With PBEsol, we obtain for wurtzite ZnS a relative energy E_rel (reference: R3m structure) of 2.01 meV per atom.
Calculations on AlCu (space group P4/mmm) (-1% biaxial strain in the (110) plane) with PET-OMAD-S (machine-learned potential) (remark: doubtful: it relaxed to a cell whose proportions differ from the given one's by over 8%; without LO-TO splitting) yield a highest phonon wavenumber at q = 0 (without LO–TO splitting) of 271 cm^-1.
Calculations on Li2VCrO4 (space group No. 12) with PBE yield a total magnetic moment per atom of 0.0 μB/atom.
With SevenNet-l3i5 (machine-learned potential), we obtain for In4AlGa3P6As2 (space group Pm) (-0.8% biaxial strain in the (001) plane) an average volume per atom of 24 Å3/atom.
With PBEsol, we obtain for WMoN2 (space group No. 187) (+3.6% [1-100]/[0001] shear strain) a calculated band gap of 0.0 eV.
Calculations on Sr6GaN5 (space group P63/mcm) with PBE yield an average volume per atom of 21 Å3/atom. Experimentally, it has a volume of 20.85 Å³/atom (173 K, diffraction).
With PBEsol, we obtain for YAg3C (space group No. 221) an average volume per atom of 17 Å3/atom.
With PBE, we obtain for Ni3Cu5 (space group No. 10) (+1.5% (010) biaxial strain) (remark: doubtful) a DOS within ~0.2 eV of EF of 0.857 states/eV per atom.
Calculations on AgCuS (space group No. 63) (uniaxial [100] strain of +2.4%) with r2SCAN yield a unit-cell parameter a of 4.031 Å, a b of 6.667 Å, a lattice parameter c of 8.190 Å, a D_calc of 6.139 g cm⁻³, an average nearest-neighbor distance ⟨dNN⟩ of 2.322 Å and a minimum first-shell distance around Cu of 2.265 Å. As measured, AgCuS (Cmcm) has a = 4.06, b = 6.66, c = 7.99 Å (diffraction, on the paper's own axes). As measured, unstrained AgCuS (stromeyerite, Cmcm) has a density of 6.26 g/cm³ (calculated from X-ray cell).
With rev-vdW-DF2, we obtain for SnGeO2 (space group P4/nmm) an average volume per atom of 16 Å3/atom.
With PBE, we obtain for simple cubic Bi (space group No. 221) (optimized from Pm-3m input geometry) a unit-cell parameter a of 3.278 Å, a D_calc of 9.850 g cm⁻³, an average nearest-neighbor distance ⟨dNN⟩ of 3.278 Å and a shortest distance between bismuth and a neighbouring atom of 3.278 Å. Measurements on Bi (α, R-3m) find a density of 9.79 g/cm³ (293 K).
Calculations on SnGe4Si (space group No. 5) with HSE06@PBE yield a calculated band gap of 0.8 eV.
Calculations on ZnSnO2 (space group No. 129) with r2SCAN+D3(BJ) (remark: doubtful: it includes the strain energy of another functional's geometry) yield a formation enthalpy of -1.4 eV atom⁻¹.
Calculations on ZrGeSi2O8 (space group C2/m) (+2.4% biaxial strain in the (001) plane) with r2SCAN yield an average volume per atom of 10 Å3/atom.
Calculations on Be3ZnO4 (space group Amm2) (+2.25% uniaxial strain along [010], other dimensions held) with PBEsol yield an effective mass of electrons of 0.45 m_0.
With MACE-MPA-0 (machine-learned potential), we obtain for Hf3Zr2N5 (space group R-3m) a formation enthalpy of -1.8 eV atom⁻¹.
With PBE+D3(BJ), we obtain for WMoS4 (space group R3m) (+3% uniaxial strain along [11-20]) a calculated band gap of 0.7 eV. Measurements on Mo0.5W0.5S2 (R3m) find an optical gap of 1.87 eV (nanostructure, 1 layer, 295 K, reflectance contrast).
Calculations on MoCoAl10 (space group No. 148) ((0001) in-plane biaxial strain of +2.4%, no out-of-plane cell relaxation) with WC yield a DOS within ~0.4 eV of EF of 0.484 states/eV per atom.
With LDA, we obtain for TiIr3O8 (space group No. 10) (uniaxial [001] strain of +3%) a unit-cell parameter a of 4.365 Å, a b of 3.101 Å, a lattice parameter c of 9.242 Å, a D_calc of 9.989 g cm⁻³, an average nearest-neighbor distance ⟨dNN⟩ of 1.954 Å and a minimum first-shell distance around Ti of 1.956 Å.
Calculations on WReS4 (space group No. 187) (at p = 6 GPa) with vdW-DF-C09 yield an average volume per atom of 16 Å3/atom.
With LDA, we obtain for GeBiSbS4 (space group I-4m2) an average volume per atom of 23 Å3/atom.
Calculations on Zn3InGaO6 (space group No. 160) (at p = 3 GPa) with PBEsol yield an average volume per atom of 12 Å3/atom.
Calculations on Cr2CoPb (space group No. 225) (in the unit cell of Cr2CoGa) with PBE yield an average nearest-neighbor distance ⟨dNN⟩ of 2.559 Å and a ⟨dNN⟩ (Pb site, 8-fold coordination) of 2.559 Å.
Calculations on Sn6PAs3 (space group No. 166) with r2SCAN (remark: doubtful) yield a DOS within ~0.2 eV of EF of 0.254 states/eV per atom.
With PET-MAD-S 1.6+D3(BJ) (machine-learned potential), we obtain for ScGaAlN3 (space group Imm2) (+2% biaxial strain in the (001) plane, other dimensions held) a strain energy of 13.73 meV per atom and an average in-plane stress (tensile positive) of 10.93 GPa.
With GW (G₀W₀@PBEsol), we obtain for antifluorite Li2Te a calculated band gap of 3.6 eV.
Calculations on La2NiSiS6 (space group No. 123) (at p = 10 GPa) with r2SCAN yield a DOS within ~0.2 eV of EF of 0.221 states/eV per atom.
Calculations on ScGe2SbTe5 (space group No. 156) (+3% (0001) biaxial strain) with LDA (remark: doubtful: the gap is so narrow that the bands may be inverted) yield an effective mass of electrons of 0.22 m_0.
With WC, we obtain for a sheet of CdI2 (+0.75% biaxial strain in its plane) an ionization potential of 6.3 eV.
Calculations on HgZnS2 (space group No. 160) with HSE06 yield a calculated band gap of 1.3 eV.
With Stillinger-Weber (force field), we obtain for Cd6S5Se (space group No. 156) (remark: without LO-TO splitting) a highest phonon wavenumber at q = 0 (without LO–TO splitting) of 379 cm^-1.
With MACE-MPA-0 (machine-learned potential), we obtain for SnS (space group No. 187) (remark: without LO-TO splitting) a highest phonon wavenumber at q = 0 (without LO–TO splitting) of 103 cm^-1.